Calculated properties

DFT-LDA gives substitutional Cd on the Al site (Cd_Al) (5-fold site) in Al3 Ba2 Ge4 Mg1 [C222] (site fraction 1/9) a density of states within about 0.4 eV of the Fermi level of 0.292 states/eV per atom.
N12 predicts that Ir5 Mo1 [C2/m] has a density of states within about 0.2 eV of the Fermi level of 0.756 states/eV per atom.
PET-MAD-S 1.6 (machine-learned potential) predicts that Bi1 Cs1 Sn1 [P6₃mc] has a volume of 44.1 Å³/atom.
DFT (PBEsol) gives a neutral Ge-on-Si antisite (site 6 of 6) in Sn3Ge7Si6 [Cm] (48-atom cell, from the pure elements) a formation energy of -0.08 eV.
r2SCAN meta-GGA predicts that Ti4Fe2As3 [Amm2] has a longitudinal speed of sound in a polycrystal of 6.189 km/s, a transverse speed of sound in a polycrystal of 3.484 km/s and an elastic Debye temperature of 471.8 K.
r2SCAN meta-GGA predicts that Bi4 S1 Se1 [P-3m1] has a density of states within about 0.4 eV of the Fermi level of 0.461 states/eV per atom.
r2SCAN meta-GGA gives the (001) surface of Pt6Ni2Al [C2/m] (7.7 Å film) a density of states within about 0.2 eV of the Fermi level of 0.855 states/eV per atom, a spin polarisation near the Fermi level of -20.74 % and a largest spin moment on one atom of 0.989 μB.
revPBE0+SOC predicts that barium metaniobate [Pbam] has a calculated widest gap near the Fermi level of 4.919 eV and a calculated gap between filled and empty levels of 4.919 eV. Experiment gives BaNb2O6 (C2221) a band gap of 3.77 eV (powder, diffuse reflectance).
HSE06 hybrid DFT predicts that Br3 Cs1 In1 [Fm-3m] has a volume of 39.4 Å³/atom.
r2SCAN meta-GGA gives Mg1 Sr4 Zn3 [I4/mmm] a formation energy of -0.12 eV/atom.
r2SCAN meta-GGA predicts that a neutral vacancy on the Cd sublattice (V_Cd) (site 2 of 2) in Ba2 Cd2 Sb3 [C2/m] (supercell size: 28 atoms) has a mean outward shift of the defect site's first shell of neighbours of -0.007 Å and a largest shift of a host atom of 0.171 Å.
HSE06 hybrid DFT predicts that a neutral Sn-on-Ge antisite defect (Sn_Ge) (site 3 of 12) in Ge12 Si3 Sn1 [P3m1] (supercell size: 64 atoms) has a calculated gap between filled and empty levels of 0.126 eV.
HSE06 hybrid DFT gives a neutral Ge self-interstitial (Geᵢ) in Ge1 Si7 [P2/c] (supercell size: 32 atoms) a calculated widest gap near the Fermi level of 0.316 eV and a calculated gap between filled and empty levels of 0.316 eV.
r2SCAN meta-GGA predicts that a Mn7 Nb6(10-11) slab [R-3m] (film 4.1 angstroms in thickness) has a surface energy of 2.99 J/m2.
MS1 predicts that substitutional Sn on the Sb site (Sn_Sb) in Bi2 Pd4 Sb2 Sr3 [P-3m1] (x_Sn = 25%) has a density of states within about 0.4 eV of the Fermi level of 0.423 states/eV per atom.
HSE06 hybrid DFT predicts that Pd1 Pt1 Rh1 Ti1 [P-1] has a calculated band gap of 0.00 eV.
mBEEF gives La1 S1 Se1 Y1 [R3m] (remark: doubtful: it includes the strain energy of another functional's geometry) a formation energy of -2.13 eV/atom.
HSE06+D3 predicts that Hf3S3Se2Te [R3] has a volume of 25.2 Å³/atom.
HSE06 hybrid DFT predicts that W9Tl2Si16 [P1] (close pair) (remark: doubtful: it includes the strain energy of another functional's geometry) has an interaction energy of the pair (negative for attraction) of -0.432 eV.
r2SCAN+D3(BJ) predicts that Ir1 Mg3 Pt2 Y3 [P-62m] has a volume of 20.7 Å³/atom.
HSE06 hybrid DFT predicts that substitutional Ga on the Sn site (Ga_Sn) in Cu2 Sn1 [P4/nmm] (site fraction 1/8) has a density of states within about 0.4 eV of the Fermi level of 0.261 states/eV per atom.
MACE-MPA-0 (machine-learned potential) gives a Fe1 In1 Rh2(110) slab [Fm-3m] (film 6.5 angstroms in thickness) a surface energy of 1.40 J/m2.
PET-OMat-S (machine-learned potential) predicts that V2HfMoO8 [Cmm2] (remark: doubtful: it relaxed to a cell whose proportions differ from the given one's by over 8%) has a bulk modulus of 214 GPa.
DFT (PBEsol) predicts that substitutional N on the C site (N_C) (next to 5 Ti and 1 V) in C3 Ti2 V1 [I4/mmm] (x_N = 16.7%) has a density of states within about 0.4 eV of the Fermi level of 0.390 states/eV per atom.
HISS gives Ca2RhPd3Ge4 [P-4m2] a density of states within about 0.4 eV of the Fermi level of 0.329 states/eV per atom.
HISS gives a (11-20) slab of As1 Cu1 Sr1 (about 8 Å thick, orientation given in the ordered crystal's axes, with antimony in place of the outermost arsenic) an ionization energy of 3.43 eV.
HISS gives Ga1 Ni4 Sb1 Zr2 [C2/m] a calculated band gap of 0.00 eV.
HSE06 hybrid DFT predicts that the (10-10) surface of Ag2PbMnCl6 [R-3] (7.7 Å film) has an electron affinity of 3.21 eV.
AM05 gives substitutional I on the Se site (I_Se) in Ag1 Mg1 O6 Se2 [C2/m] (site fraction 1/6) a density of states within about 0.4 eV of the Fermi level of 0.220 states/eV per atom.
DFT (PBEsol) gives La2InGa [P4/mmm] a bulk modulus of 56 GPa.
DFT (PBEsol) predicts that In1 Pd1 Sr1 [P-62m] has a volume of 24.0 Å³/atom.
MS-PBEl gives HfZrTi6Ge4 [Amm2] a volume of 17.1 Å³/atom.